{"compound": "trigonal CdHgBe2S4", "space_group": "P3m1, #156", "method": "DFT (PBE)", "directionally averaged hole effective mass (harmonic mean) [m_e]": 0.558, "shear modulus (VRH average) [GPa]": 27.55, "Hill Young's modulus EH [GPa]": 72.20, "second-order elastic constant C11 [GPa]": 86.41, "second-order elastic constant C12 [GPa]": 42.36}
{"compound": "yttrium oxybromide", "system": "2D form, on the lattice of SbOBr", "method": "HSE06 hybrid DFT", "IP [eV]": 8.08}
{"compound": "trigonal Na2PdC2", "space_group": "P-3m1, #164", "system": "-1.2% biaxial strain in the (0001) plane", "method": "WC", "remark": "doubtful", "directionally averaged hole effective mass (harmonic mean) [m_e]": 0.764}
{"compound": "YScIn2N4", "space_group": "Cm", "method": "r2SCAN meta-GGA", "atomic volume [Å³/atom]": 12.9}
{"compound": "rhombohedral ordered Zr1.5Hf1.5N4", "space_group": "R-3m, #166", "method": "DFT (PBEsol)", "enthalpy of formation [eV atom⁻¹]": -1.68}
{"compound": "trigonal Al5GaP6", "space_group": "P31m, #157", "method": "PET-MAD-S 1.6 (machine-learned potential)", "shear modulus (VRH average) [GPa]": 48.34, "Hill Young's modulus EH [GPa]": 121.1, "second-order elastic constant C11 [GPa]": 151.8, "second-order elastic constant C12 [GPa]": 54.08, "second-order elastic constant C13 [GPa]": 36.23, "second-order elastic constant C33 [GPa]": 176.4}
{"compound": "HfTaS2Se2", "system": "2D form", "method": "PW91", "electronic DOS in a window of about ±0.2 eV centered on the Fermi energy [states/eV per atom]": 0.353}
{"compound": "trigonal ScBN2", "space_group": "P3m1, #156", "system": "at 4 GPa", "method": "HSEsol", "computed band gap [eV]": 3.01}
{"compound": "wurtzite CdTe", "space_group": "P63mc", "method": "rSCAN", "computed smallest direct gap [eV]": 1.140, "measured": "CdTe (P63mc): band gap 1.47 eV (film, UV-Vis absorption)"}
{"compound": "paratellurite (tellurium dioxide)", "method": "SevenNet-0 (machine-learned potential)", "atomic volume [Å³/atom]": 15.8, "measured": "volume 14.70 Å³/atom (diffraction)"}
{"compound": "In2GaAlO6", "space_group": "P-6m2", "method": "SevenNet-0 (machine-learned potential)", "shear modulus (VRH average) [GPa]": 70.17, "Hill Young's modulus EH [GPa]": 185.5, "second-order elastic constant C11 [GPa]": 255.3, "second-order elastic constant C12 [GPa]": 139.9, "second-order elastic constant C13 [GPa]": 126.9, "second-order elastic constant C33 [GPa]": 263.0}
{"compound": "monoclinic zirconium disulfide", "space_group": "P21/c, #14", "method": "r2SCAN meta-GGA", "minimum distance from Zr to any other atom [Å]": 2.501}
{"compound": "orthorhombic Ca2TiSnO6", "space_group": "Amm2, #38", "method": "DFT (PBE)", "computed smallest direct gap [eV]": 3.284}
{"compound": "WSSe", "space_group": "P-6m2", "method": "PBE+D3(BJ)", "computed band gap [eV]": 0.85, "measured": "WSSe (P3m1): optical gap 1.9 eV (film, 1 layer, 0 K, photoluminescence)"}
{"compound": "cubic magnesium scandium sulfide", "space_group": "Fd-3m, #227", "system": "started as I-42d", "method": "DFT (PBEsol)", "lowest optical-branch frequency at the BZ center (negative for an imaginary mode) [cm⁻¹]": 85.47}
{"compound": "rhombohedral NbVC2", "space_group": "R-3m, #166", "method": "DFT (PBEsol)", "electronic DOS in a window of about ±0.2 eV centered on the Fermi energy [states/eV per atom]": 0.451, "average band velocity magnitude at EF [10⁵ m/s]": 4.680}
{"compound": "cubic gold", "space_group": "Fm-3m, #225", "method": "r2SCAN meta-GGA", "second-order elastic constant C44 [GPa]": 25.53, "VRH Poisson's ratio": 0.444, "polycrystalline longitudinal sound velocity [km s⁻¹]": 3.090, "polycrystalline shear wave velocity [km s⁻¹]": 0.979, "θD from elastic constants [K]": 127.8, "measured": "C44 42 GPa (fcc, 298 K), Poisson's ratio 0.42, longitudinal speed of sound 3.24 km/s (approximate), transverse speed of sound 1.2 km/s (approximate), Debye temperature 170 K (fcc, 298 K)"}
{"compound": "C11b tungsten disilicide", "system": "-2.4% biaxial strain in the (001) plane, other dimensions held", "method": "MACE-MPA-0 (machine-learned potential)", "lowest optical-branch frequency at the BZ center (negative for an imaginary mode) [cm⁻¹]": 275.1}
{"compound": "AuO2", "space_group": "P42/mnm", "method": "WC", "electronic DOS in a window of about ±0.2 eV centered on the Fermi energy [states/eV per atom]": 0.337}
{"compound": "cubic Na10GdSn12", "space_group": "I-43m, #217", "method": "PBE+U", "computed band gap on the k-point mesh, which may exceed the true gap (0 if below 0.1 eV) [eV]": 0.00}
{"compound": "orthorhombic MnFe2Co3Ni6", "space_group": "Pmm2, #25", "method": "DFT (PBEsol)", "mass density [g/cc]": 9.049, "average nearest-neighbor distance ⟨dNN⟩ [Å]": 2.447, "cell length a [Å]": 3.494, "unit cell dimension b [Å]": 3.528, "c [Å]": 10.36, "⟨d⟩ from the Co site to its 12 NNs [Å]": 2.469}
{"compound": "monoclinic Na2CuSi2O6", "space_group": "P21/c, #14", "method": "DFT (PBE)", "enthalpy of formation [eV atom⁻¹]": -2.13}
{"compound": "GeSSe", "system": "2D form, on the lattice of SnSSe", "method": "WC", "computed smallest direct gap [eV]": 0.718}
{"compound": "LiInO2", "space_group": "I41/amd", "method": "DFT (PBE)", "computed band gap [eV]": 1.83, "measured": "optical gap 4.0 eV (from a Tauc plot, at an unstated temperature, by diffuse reflectance, on a powder)"}